Calculated properties

We ran BLYP on honeycomb layered Na3SbCo2O6 and found that its largest spin moment on one atom is 2.554 μB. Experiment gives it an ordered moment of 1.79 μB (for Co, 1.5 K, neutron powder diffraction).
When orthorhombic Mn2La3N5 (010) (space group Immm, no. 71) (5.6 Å slab) is calculated with HSE12s (remark: not the ground state), the largest spin moment on one atom is 3.304 μB.
When trigonal VCaRbCl6 (space group P312, no. 149) is calculated with LAK, the largest spin moment on one atom is 1.903 μB.
We ran r²SCAN+rVV10 on monoclinic RuLa2LiO6 (space group C2/m, no. 12) (remark: not the ground state) and found that its largest spin moment on one atom is 2.056 μB. When RuLa2LiO6 (P21/c) is measured, the ordered moment is 2.2 μB (for Ru, give or take 0.2, by neutron diffraction).